DFT results

- α-MgH₂ [P4₂/mnm]: PBEsol calculated direct gap Eg,dir 4.397 eV
- CoVS₂Br₂, isolated sheet, +0.75% biaxial strain in its plane: HSEsol (remark: doubtful) electron work function 5.32 eV
- La₂VMoN₄ [P-6m2], +1% biaxial strain in the (0001) plane: PBEsol DOS within ~0.2 eV of EF 0.382 states/eV per atom, strain-induced change in total energy 2.035 meV/atom, average in-plane stress (σxx + σyy)/2 (tensile > 0) 2.992 GPa
- Y₂TaNbO₈ [C222]: PBE unit-cell parameter a 5.686 angstrom, lattice constant b 11.11 angstrom, unit-cell edge length c 5.685 angstrom, density 5.359 g cm⁻³, average nearest-neighbour interatomic distance 2.025 angstrom, minimum first-shell distance around Y 2.162 angstrom
- CuGaPCl [R3m], +1.5% uniaxial strain along [0001]: PET-MAD-S 1.6 (machine-learned potential) (remark: without LO-TO splitting) top zone-centre optical mode 397 cm-1
- WFeCo₃Cu₃ [P-4m2]: MACE-MPA-0 (machine-learned potential) (remark: without LO-TO splitting) top zone-centre optical mode 250 cm-1
- Pb₂ZrTiO₆ [Imm2], +0.75% shear strain between [001] and [010]: PBEsol directional harmonic mean hole mass ⟨1/mh*⟩⁻¹ 0.531 m_0, strain-induced change in total energy -0.193 meV/atom, shearing stress (τ) -0.077 GPa
- WCrS2Se2 [P3m1]: GW (G0W0 from PBEsol) calculated VBM–CBM gap 0.78 eV
- wurtzite AlSb, +1% biaxial strain in the (11-20) plane, other dimensions held: GW (G0W0 from PBEsol) calculated direct gap Eg,dir 1.441 eV [measured: AlSb (F-43m): smallest direct gap 2.22 eV (single crystal, 300 K, p-type, electroreflectance)]
- Cs₂AgGaCl₆ [Fm-3m]: LDA (VWN) calculated direct gap Eg,dir 0.562 eV
- In2GaPAs2 [Cm]: LDA polycrystalline shear modulus in the Voigt-Reuss-Hill approximation 34.82 GPa, Hill-averaged Young's modulus 88.92 GPa
- Ni₆InAs [P4/mmm]: PBE lowest zone-centre optic mode frequency (negative when imaginary) 116.8 cm-1
- Ge₃Si₃N₈ [P-6], -0.75% biaxial strain in the (0001) plane: PBE electron effective mass 0.37 m_0
- Sr2HfTiO6 [Amm2], +2.4% uniaxial strain along [100], other dimensions held: r2SCAN (remark: doubtful) directional harmonic mean hole mass ⟨1/mh*⟩⁻¹ 1.493 m_0, strain-induced change in total energy 7.116 meV/atom
- Sb2SSeTe [R3m], +1.5% biaxial strain in the (0001) plane: PBE+D3(BJ) calculated VBM–CBM gap 0.36 eV
- FeCo3 [Pmm2], +0.5% biaxial strain in the (001) plane: CHGNet 0.3.0 (machine-learned potential) strain-induced change in total energy 0.288 meV/atom, average in-plane stress (σxx + σyy)/2 (tensile > 0) 0.815 GPa
- LaZnSn [Ima2]: revPBE DOS within ~0.2 eV of EF 0.563 states/eV per atom
- Zn₂HfZrO₆ [Fm-3m]: r2SCAN density 6.137 g cm⁻³, average nearest-neighbour interatomic distance 2.197 angstrom, unit-cell parameter a 8.130 angstrom, mean distance d_avg of the 12 nearest atoms from the Zn site 2.874 angstrom
- Ge₅SiN₈ [R-3m]: PBE electron effective mass 0.40 m_0
- matlockite-type BaHCl: r2SCAN+rVV10 calculated VBM–CBM gap 3.66 eV
- TiTaN₂ [P3m1]: r2SCAN DOS within ~0.2 eV of EF 0.688 states/eV per atom, Fermi velocity averaged over the Fermi surface 2.776 10⁵ m/s
- Ga2TeSe [P63mc]: PBE0@PBE calculated VBM–CBM gap 1.50 eV [measured: GaTe0.5Se0.5 (alloy, monoclinic, C2/m): band gap 1.8 eV (nanostructure, photoluminescence)]
- RbCsGeF6 [P3m1]: PBE ΔHf -2.78 eV/atom
- Al₄P₃Sb [Amm2]: PET-OMAD-S (machine-learned potential) ΔHf -0.40 eV/atom
- Ga4Al4P7Sb [Pm]: PBEsol (remark: doubtful) electron effective mass 0.32 m_0
- Ta2Nb2AsP3 [Pmm2], +2.4% uniaxial strain along [100]: PET-OMat-S (machine-learned potential) mean atomic volume 16.6 A^3/atom
- MoAg [Cmmm], +2% biaxial strain in the (100) plane, other dimensions held: MACE-MPA-0 (machine-learned potential) (remark: without LO-TO splitting) top zone-centre optical mode 151 cm-1
- rhombohedral SbI₃ [R-3], +2% biaxial strain in the (0001) plane: PBE+D3(BJ) lowest zone-centre optic mode frequency (negative when imaginary) 35.54 cm-1, average high-frequency dielectric constant 7.373, isotropically averaged refractive index n(λ → ∞) 2.715 [measured: unstrained SbI3 (R-3): electronic permittivity 5.3 (in the basal plane), refractive index 2.78 (at 589 nm, 298 K)]
- Cr₆ZnGeC₂ [P4/mmm]: PBE DOS within ~0.2 eV of EF 0.981 states/eV per atom
- Cd₂STe [P-4m2], +1.5% biaxial strain in the (110) plane, other dimensions held: PET-OMat-S (machine-learned potential) (remark: without LO-TO splitting) top zone-centre optical mode 210 cm-1
- MgSb₂TiS₆ [R3]: SevenNet-l3i5 (machine-learned potential) ΔHf -0.76 eV/atom
- face-centered cubic Rh: PBEsol DOS within ~0.2 eV of EF 1.267 states/eV per atom, Fermi velocity averaged over the Fermi surface 6.201 10⁵ m/s, polycrystalline shear modulus in the Voigt-Reuss-Hill approximation 175.9 GPa, Hill-averaged Young's modulus 440.8 GPa, elastic modulus C11 472.7 GPa, elastic modulus C12 209.5 GPa [measured: shear modulus 153 GPa, Young's modulus 372 GPa (298 K), C11 413 GPa (fcc, 300 K), C12 194 GPa (single crystal)]